DFT (r2SCAN) gives Sc-site Sn (site 2 of 4) in Sr3Sc4O9 (R3) (1 in 8) a lattice constant a of 5.706 Å, a lattice constant c of 23.76 Å, a mean distance from the doped site to its 6 nearest neighbours of 2.293 Å and a change in volume per atom of 1.895 %.
PBEsol+DMFT gives Fe8Co2Si (C2/m) a largest lasting moment of a d shell in the paramagnet of 2.177 μB and a largest instantaneous moment of a d shell of 2.539 μB.
GAM gives the (110) surface plane of Fe3Co2Ni3 (P4mm) (8.6 Å film) a work function of 4.35 eV.
PET-OMAD-S (machine-learned potential) gives the (100) surface plane of indium(I) selenide (In2Se) (C2/m) (9.1 Å film) a surface energy of 0.33 J/m².
MS-B86bl predicts that Ag-site Sn in silver carbonate (Ag2CO3) (P2_1/m) (1 in 12) (remark: doubtful: it includes the strain energy of another functional's geometry) has a substitution energy of -0.71 eV.
hybrid DFT (HSE06) gives the (100) surface plane of BaSr2RhO5 (Immm) (5.7 Å film) a magnetic moment of 0.19 μB per atom.
DFT-PBEsol gives the (010) surface plane of Ni3AgSn2Sb (Cm) (10.3 Å film) a density of states within about 0.2 eV of the Fermi level of 0.631 states/eV per atom.
hybrid DFT (HSE06) gives ordered Mg0.5Zn0.5O (P3m1) a theoretical widest gap near the Fermi level of 3.521 eV and a theoretical gap between filled and empty levels of 3.521 eV. When Mg0.5Zn0.5O (alloy, P63mc) is measured, the band gap is 4.5 eV (film).
hybrid DFT (HSE06) gives the (0001) surface of 9R Li (R-3m) (5.0 Å film) (remark: doubtful) a work function of 3.35 eV. Experimentally, Li (Im-3m) has a work function of 2.93 eV (polycrystal, field emission).
DFT-PBEsol gives Ge-site Zn (6-fold site) in Ta10Ge7 (P-31m) (1 in 14) a substitution energy of 0.84 eV.
DFT (r2SCAN) predicts that Cu substituting for Ni in Zr2Ir2CoNiAl2 (P-4m2) (1 in 4) has a lattice constant a of 4.410 Å, a lattice constant c of 6.247 Å, a mean distance from the doped site to its 8 nearest neighbours of 2.715 Å and a change in volume per atom of 0.381 %.
SevenNet-0 (machine-learned potential) predicts that Mg2Y (I4_1/amd) (remark: without LO-TO splitting) has a highest zone-center phonon of 176 cm⁻¹.
mBEEF gives Cr2CoC (Pnma) a density of states within about 0.4 eV of the Fermi level of 0.900 states/eV per atom.
PET-OMAD-S (machine-learned potential) predicts that ordered Sr2Al1.5Ga1.5 (Amm2) (remark: doubtful: the cell and its end members may not have kept one structure) has an energy of mixing from Sr2Ga3 and Sr2Al3 in the Cmcm structure of -4.501 meV/atom.
hybrid DFT (HSE06) gives Fr3YLu2S6 (C2/m) a bulk modulus of 45 GPa.
DFT-PBEsol predicts that the (010) surface plane of ordered Ga0.8Al0.2P0.8Sb0.2 (Cm) (3.9 Å film) has an ionization energy of 5.45 eV.
DFT (r2SCAN) predicts that a sheet of WMoS2Se2 (C2/m) (1 layer) has a theoretical band gap of 1.82 eV. Experimentally, WMoS2Se2 (alloy, P63/mmc) has an optical gap of 1.74 eV (nanostructure, UV-Vis absorbance).
DFT-PBEsol gives a neutral Cl-on-N antisite in Sr2N2Cl (C2/c) (30-atom cell) a density of states within about 0.4 eV of the Fermi level of 0.304 states/eV per atom.
TASK predicts that a freestanding sheet of Pd5SnTe2 (I4/mmm) (2 layers) (remark: doubtful) has a work function of 4.31 eV.
DFT (r2SCAN) predicts that As substituting for Te in HfVS2Te2 (P2/m) (1 in 8) (remark: doubtful: it includes the strain energy of another functional's geometry) has a substitution energy of 0.98 eV.
optB88-vdW gives Pt3TeSSe4 (P3m1) a density of states within about 0.4 eV of the Fermi level of 0.258 states/eV per atom.
BLYP gives Si-site Sn in LaScRhSi2 (I-4m2) (1 in 10) a density of states within about 0.4 eV of the Fermi level of 0.444 states/eV per atom.
BEEF-vdW predicts that ordered Co5Mo0.5W0.5Si4 (I4/mmm) has a theoretical band gap of 0.00 eV.
r²SCAN+SOC gives the (110) surface of Zr4TiIn5 (P4/mmm) (6.5 Å film) a density of states within about 0.2 eV of the Fermi level of 1.094 states/eV per atom.